With GGA-PBEsol, we obtain for Al2Sr3Se6 in I4/mmm, tetragonal a frequency of the lowest Γ-point optical mode (negative values denote imaginary frequencies) of 31.66 cm^-1.
Calculations on Sr3SiO5 in I4/mcm with HSE06+BSE yield a 589 nm refractive index with excitonic contributions included of 1.898. When Sr3SiO5 (P4/ncc) is measured, the refractive index is 1.795 (at 589 nm, greatest principal value).
Calculations on Sn4S7Te in R3m, rhombohedral with vdW-DF3-opt1 yield a formation enthalpy of -0.5 eV/atom.
Calculations on tetradymite (Bi2Te2S) in R-3m, rhombohedral (+3.38% shear strain between [1-100] and [0001]) with GW (G0W0@HSE06) yield a computed VBM–CBM gap of 0.8 eV. Experiment gives unstrained Bi2Te2S (R-3m) a band gap of 0.22 eV (polycrystal, from the Seebeck coefficient against temperature).
Calculations on Cu4SrP2 in R-3m, rhombohedral with r2SCAN+SOC yield a mean atomic volume of 16 Å3/atom.
Calculations on Rb2GeF4Br2 in I4/mmm, tetragonal (+1.5% biaxial strain in the (100) plane) with PET-MAD-S 1.6+D3(BJ) (machine-learned potential) yield a strain energy of 1.285 meV per atom and a direction-averaged in-plane stress σip (positive for tension) of 0.554 GPa.
Calculations on zinc blende boron nitride with CHGNet 0.3.0 (machine-learned potential) yield a mean atomic volume of 6 Å3/atom. Experimentally, it has a volume of 5.91 Å³/atom (diffraction).
With GGA-PBEsol, we obtain for Cu3YP in I4mm, tetragonal a compression modulus of 130 GPa.